First-principles data

compound  space group  system  experiment  functional  result
(110)-oriented Ti₄Ru₇As₆ surface  Im3̄m  -  -  DFT-r2SCAN  surface energy 1.67 J/m2
Be₄BPS₄  R3m  -  -  HSEsol  volume 13.5 Å³/atom
YZrRe₃Ir  P6₃mc  -  -  DFT-r2SCAN  volume 17.8 Å³/atom
K₂Ba₅Mg₃H₁₈  R3̄m  -  -  a fit to the RPA's screening (on r2SCAN's bands)  inverse range of the screening 1.19 Å⁻¹
LiTcO₄  P1̄  -  -  DFT-r2SCAN  bulk modulus 28 GPa
Ti₁₁Mo₅N₁₅  P4mm  temperature: 1600  -  PET-MAD, by classical dynamics at 300 K  linear thermal expansion at 300 K in dynamics under a universal potential 9.0 10⁻⁶/K
chalcopyrite AgInS2  I-42d  -  band gap 1.9 eV (chalcopyrite, direct, at unspecified low temperature, electroreflectance)  PBE0  calculated band gap 2.17 eV
W₃O₇(PO₄)F  P1  -  -  HSE06+D3  calculated band gap 2.71 eV
HfFeSi  Pnma  -  -  DFT-r2SCAN  largest atomic moment 2.24 μB; magnetisation 0.52 T; size of the spin polarisation at Fermi level 71 %
Mn₄BBi₂  I4/mcm  -  -  DFT-r2SCAN  largest atomic moment 3.34 μB; magnetisation 1.31 T; size of the spin polarisation at Fermi level 46 %; lead of parallel spins over the best other order 32 meV per magnetic atom
Sr16CrTe15O64  P2  -  -  DFT-r2SCAN  density 4.97 g/cm³; energy above competing phases 15 meV/atom; cohesive energy 4.57 eV/atom
PtAlSi  P4/nmm  -  -  DFT-r2SCAN  shear modulus 32.7 GPa; Young's modulus 91.9 GPa
BaNiO3  R-3m  -  BaNiO3 (P63mc): volume 13.20 Å³/atom (diffraction)  r2SCAN+U  volume 12.7 Å³/atom
SrLaSc₂O₅F  Cmc2₁  -  -  DFT-r2SCAN  density 5.12 g/cm³; energy above competing phases 49 meV/atom; cohesive energy 6.67 eV/atom
Sc₂BeAs  Pmmn  -  -  DFT-PBEsol  net moment 0.00 μB/atom
AgInGeS₄  I4̄  Ga-on-Ge substitution (Ga_{Ge})  -  r2SCAN, against HSE06's band edges  defect's donor level, below the conduction-band bottom 2.23 eV; defect's acceptor level, above the valence-band top 0.73 eV; defect's deepest level, from the nearer band edge 0.73 eV; peak energy of the acceptor's emission 1.85 eV; defect's classical barrier to capture 6.42 eV
Ba₈Ag₂SnTe₅  I4/mmm  -  -  r2SCAN+rVV10  energy of formation -1.36 eV/atom
NaSrHO  P4/nmm  -  -  DFT-r2SCAN  net moment 0.00 μB/atom
Cs₃KLi₂(PO₄)₂  P2₁/m  -  -  DFT-r2SCAN  net moment 0.00 μB/atom
SrNb₃F₉  P1̄  -  -  DFT-r2SCAN  calculated band gap 1.55 eV
CsBeSbSiTe₂  P222₁  -  -  HSE06+D3  volume 29.7 Å³/atom
pyrochlore Ca₂Nb₂O₇  -  -  -  DFT-r2SCAN  energy of the cheapest swap of two unlike atoms 0.75 eV
Sc₃InO₆  Ibca  -  -  DFT-HSE06  net moment 0.00 μB/atom
LiZn₂Ta₂F₁₅  P2/c  -  -  DFT-r2SCAN  energy of formation -3.19 eV/atom